DFT results

We ran optB86b-vdW on tetragonal Mn2FeCoC4 (I-4, tetragonal) (-3.6% [001] uniaxial strain) and found that its calculated energy band gap is 0.00 eV. We ran HSE06 hybrid DFT on monoclinic ZrTi2PdNi3P4 (Pm, monoclinic) and found that its calculated energy band gap is 0.00 eV. When trigonal ordered WSe1.2Te0.8 (P-3m1, trigonal) is calculated with HSE06 hybrid DFT, the calculated energy band gap is 0.00 eV. We ran HSE06 hybrid DFT on orthorhombic Mn3Fe2Ni2 (Imm2, orthorhombic) and found that its calculated energy band gap is 0.00 eV. When tetragonal Ca2NiCd3Ga4 (P-4m2, tetragonal) (in the unit cell of Ca2NiAu3Ga4) is calculated with r2SCAN meta-GGA, the calculated energy band gap is 0.00 eV. When orthorhombic PdZn (Pmmn, orthorhombic) is calculated with DFT-LDA, the calculated energy band gap is 0.00 eV. When Ba2MgSeO6 (Fm-3m) (-2.4% biaxial strain in the (001) plane) is calculated with HSE06 hybrid DFT, the calculated energy band gap is 2.67 eV. We ran HSE06 hybrid DFT on wurtzite MnS (up-up-down-down antiferromagnetic order) and found that its calculated energy band gap is 2.55 eV. When orthorhombic CoPd (Pmma, orthorhombic) (external pressure of 20 GPa) is calculated with r2SCAN-L, the calculated energy band gap is 0.00 eV. In experiments on Pd0.5Co0.5 (alloy) at ambient pressure, the band gap is 0 eV (metallic, no gap). When trigonal ZrCo2Sb2 (P-3m1, trigonal) (external pressure of 6 GPa) is calculated with HSE06 hybrid DFT, the calculated energy band gap is 0.00 eV. We ran r2SCAN+rVV10 on CrTiF5 (Immm) and found that its calculated energy band gap is 0.00 eV. We ran HLE17 on Ru5Ir (P4/mmm) and found that its calculated energy band gap is 0.00 eV. We ran PBEsol0 on monoclinic Cu3AgGa2Al2Te8 (C2, monoclinic) (+0.8% (001) biaxial strain) and found that its calculated energy band gap is 1.50 eV. We ran HSE06 hybrid DFT on orthorhombic CsPbBr3 (Pnma) and found that its calculated energy band gap is 3.74 eV. When Ba4Mg4AsP3O2 (Amm2) is calculated with r2SCAN meta-GGA, the calculated energy band gap is 0.70 eV. We ran optB88-vdW on tetragonal Ta2WGe2 (P4/mbm, tetragonal) and found that its calculated energy band gap is 0.00 eV. When ZnCu2GeSe4 (I-4) is calculated with N12-SX, the calculated energy band gap is 1.15 eV. As measured, it has a band gap of 1.38 eV (powder, diffuse reflectance). We ran HSE06@PBE on rhombohedral Ba2NCl (R-3m, rhombohedral) and found that its calculated energy band gap is 2.05 eV. We ran DFT (PBEsol) on antiperovskite Ba3SnO (Pm-3m) (+3% biaxial strain in the (001) plane, other dimensions held) and found that its calculated energy band gap is 0.00 eV. When tetragonal Sr2TaO4 (I4/mmm, tetragonal) (uniaxially strained by +3% along [100], zero transverse strain) is calculated with MS-B86bl, the calculated energy band gap is 0.00 eV. We ran DFT (PBEsol) on LaVNO (P4/mmm) and found that its calculated energy band gap is 0.00 eV. We ran HSE06 hybrid DFT on BaLaCuS2Se (Cmcm) and found that its calculated energy band gap is 2.19 eV. We ran HSE06 hybrid DFT on tetragonal Zn2BiI (P4/mmm, tetragonal) and found that its calculated energy band gap is 0.00 eV. When monoclinic Lu2Pd5PtSi (Cm, monoclinic) is calculated with OFR2, the calculated energy band gap is 0.00 eV.